DFT results

- defect chalcopyrite HgAl2S4, external pressure of 2 GPa: DFT-PBEsol volume 21.2 Å3/atom [expt.: HgAl2S4 (I-4) at ambient pressure: volume = 22.07 Å³/atom (diffraction)]
- InGaAlN3 (space group Cmc21, #36), (010) in-plane biaxial strain of +0.5%: HSE06@PBE theoretical minimum direct energy gap 2.557 eV
- trisodium vanadate (space group I-42m, #121), (001) in-plane biaxial strain of +0.8%: r2SCAN0 theoretical minimum direct energy gap 6.757 eV
- wurtzite gallium(III) arsenide (space group P63mc, #186): DFT (r2SCAN) volume 22.9 Å3/atom [expt.: GaAs (F-43m): volume = 22.59 Å³/atom (diffraction)]
- MoMnB8 (space group P2/m, #10): DFT-PBE density of states within about 0.2 eV of the Fermi energy 0.130 states/eV per atom, near-E_F spin polarization 16.05 %, maximum site-projected spin moment 0.699 μB
- AgAu2N (space group P4/mmm, #123), (001) in-plane biaxial strain of +0.5%: PET-OMat-S (machine-learned potential) volume 20.5 Å3/atom
- M'-yttrium orthotantalate (space group P2/c, #13): BLYP hole conductivity effective mass (directional harmonic mean) 2.101 m_e
- NbCrC (space group P3m1, #156), using the NbVC cell parameters: DFT-PBE mean nearest-neighbour distance 2.066 angstrom, average Cr-site bond length (3 nearest neighbors) 2.000 angstrom
- WC-type molybdenum mononitride (space group P-6m2, #187), uniaxially strained by -1% along [1-100]: DFT-PBE volume 10.1 Å3/atom [expt.: unstrained MoN (P63mc): volume = 10.01 Å³/atom (diffraction)]
- BST 50/50 (space group Cm, #8): DFT (r2SCAN) (remark: without LO-TO splitting) highest optical phonon frequency at Γ 752 cm^-1
- Li2TaNbO6 (space group Pmm2, #25): DFT-PBEsol ΔE_f -2.65 eV per atom
- Ba3ZrSn2O9 (space group P-3m1, #164): hybrid DFT (HSE06) theoretical minimum direct energy gap 4.861 eV
- ZnS (space group P63mc): PET-OMAD-S (machine-learned potential) volume 19.2 Å3/atom [expt.: ZnS (16-layer polytype, P63mc): volume = 19.78 Å³/atom (diffraction)]
- Nb2S5 (space group Pmmn, #59): DFT-PBEsol calculated density 3.046 g cm⁻³, mean nearest-neighbour distance 2.254 angstrom, cell parameter a 4.565 angstrom, b-axis lattice constant 14.50 angstrom, lattice parameter c 5.703 angstrom, mean first-shell distance at the S site 2.381 angstrom
- BaSrHfZrO6 (space group Pmmm, #47): DFT (r2SCAN) ΔE_f -3.60 eV per atom
- romarchite (stannous oxide), (001) in-plane biaxial strain of +1.2%: optB88-vdW E_strained − E_unstrained 2.337 meV atom⁻¹, mean in-plane stress (negative in compression) 1.651 GPa
- PdAg7 (space group Pmm2, #25): EAM (force field) volume 16.8 Å3/atom
- HfSSe (space group P3m1): PBE+D3(BJ) minimum optical phonon frequency ω_min at the Γ point (imaginary modes negative) 108.4 cm^-1, ⟨ε_∞⟩ 11.01 [expt.: HfSSe (CdI2 type, P-3m1): electronic permittivity = 9.8 (in the basal plane, 298 K, infrared reflectance)]
- CsGeI2Br (space group Pmmm, #47): GW (G0W0@PBE) theoretical minimum direct energy gap 2.664 eV
- goethite (HFeO2) (space group Pnma), +2% biaxial strain in the (010) plane: SevenNet-0 (machine-learned potential) E_strained − E_unstrained 4.740 meV atom⁻¹, mean in-plane stress (negative in compression) 4.104 GPa
- Al2O3 (space group Pna21), -1% biaxial strain in the (001) plane: PET-OMat-S+D3(BJ) (machine-learned potential) E_strained − E_unstrained 2.430 meV atom⁻¹, mean in-plane stress (negative in compression) -4.369 GPa
- TaNbO5 (space group Pmc21, #26), -4.5% uniaxial deformation along [100], cell otherwise fixed: DFT-PBEsol electron effective mass m* 0.57 m_e
- magnesium silicon nitride (space group P3m1, #156): PBEsol+D3 (remark: doubtful: it includes the strain energy of another functional's geometry) ΔE_f -0.98 eV per atom
- Cd4Fe2Se3Te3 (space group Pm, #6): DFT-PBE maximum site-projected spin moment 3.333 μB
- Mg3Ni3As4 (space group P-43m, #215): MACE-MPA-0 (machine-learned potential) volume 18.8 Å3/atom
- Cd4SSe2Te (space group P3m1, #156), (0001) in-plane biaxial strain of +1%, no out-of-plane cell relaxation: DFT (r2SCAN) mean nearest-neighbour distance 2.657 angstrom, minimum first-shell coordination distance d_min of Te 2.788 angstrom, longest Te bond length in the first coordination shell 2.855 angstrom
- IrRhAl2 (space group P4/mmm), +2% biaxial strain in the (001) plane: DFT (r2SCAN) density of states within about 0.2 eV of the Fermi energy 0.292 states/eV per atom, mean Fermi velocity ⟨v_F⟩ 4.288 10⁵ m/s, E_strained − E_unstrained 13.31 meV atom⁻¹, mean in-plane stress (negative in compression) 7.862 GPa
- W2Pt (space group Fm-3m, #225), using the W2Ni cell parameters: r2SCAN+rVV10 theoretical energy band gap 0.00 eV
- Ta2O3Se (space group P3m1): PBE+D3(BJ) ΔE_f -1.83 eV per atom
- lutetium orthoaluminate (space group R3c, #161), (0001) in-plane biaxial strain of +0.8%: DFT-PBEsol minimum optical phonon frequency ω_min at the Γ point (imaginary modes negative) 99.37 cm^-1, ⟨ε_∞⟩ 4.198, n_avg (long-wavelength limit, mean over directions) 2.049, optical birefringence (extraordinary minus ordinary) -0.045 [expt.: unstrained LuAlO3 (Pnma): refractive index = 1.94 (298 K, Ce-activated)]
- ordered Zn0.5Hg0.5Te (space group P-4m2, #115), using the CdHgTe2 cell parameters: DFT-PBEsol mean nearest-neighbour distance 2.785 angstrom, average Zn-site bond length (4 nearest neighbors) 2.747 angstrom
- TaWMoS6, sheet: DFT (LDA) mean nearest-neighbour distance 2.386 angstrom, distance between the outermost atomic planes 3.105 angstrom, cell parameter a 3.188 angstrom, b-axis lattice constant 16.55 angstrom, average Ta-site bond length (6 nearest neighbors) 2.425 angstrom